Calculated properties

In₄AuPd₂ [C2/m, monoclinic] was studied in r²SCAN, where its calculated band gap equals 0.00 eV.
Within PBEsol, Cd₄RbP₂Sb [R3̄m, rhombohedral] is found to have a calculated band gap of 0.00 eV.
Hf₂LiN₃ [P3̄m1, trigonal] was studied in DD-PBE0, where its calculated band gap equals 2.69 eV.
InMg₂SrGe [I4mm, tetragonal] (under an applied pressure of 4.5 GPa) was studied in MS-B86bl, where its calculated band gap equals 0.00 eV.
ZnCd₂Mg₃Se₆ [P3m1, trigonal] was studied in MGGAC, where its calculated band gap equals 2.46 eV.
zinc-blende beryllium telluride ((111) biaxial strain, ε = -0.8%) was studied in HSE06, where its calculated band gap equals 2.59 eV. Measurements on unstrained BeTe (F-43m) find a band gap of 2.8 eV (indirect).
Within r²SCAN, Ta2O5 [Pbam] (-2% uniaxial strain along [100]) is found to have a calculated band gap of 3.51 eV. Measurements on unstrained Ta2O5 (Amm2) find a band gap of 4.0 eV (powder, diffuse reflectance).
Within HSE06, Cu₂YbBaSe₂F₂ [P4mm, tetragonal] (remark: doubtful: the pseudopotential, basis or grid may have caused an error; 4f levels left out) is found to have a calculated band gap of 2.44 eV.
Within HSE06, ZnBa₂S₃ [Pnma, orthorhombic] ((001) biaxial strain, ε = -0.8%) is found to have a calculated band gap of 2.96 eV. In experiments on unstrained ZnBa2S3 (Pnma), the band gap is 3.18 eV (powder, optical absorption spectrum).
Within r²SCAN, WV3P4 [Pm] is found to have a calculated band gap of 0.00 eV.
Within HSE06, copper dialuminide [I4/mmm, tetragonal] is found to have a calculated band gap of 0.00 eV. Experimentally, CuAl2 (CuAl2 type, I4/mcm) has a band gap of 0 eV (a metal, no gap).
Within HSEsol, AgLaSeSO₈ [P3m1, trigonal] is found to have a calculated band gap of 4.77 eV.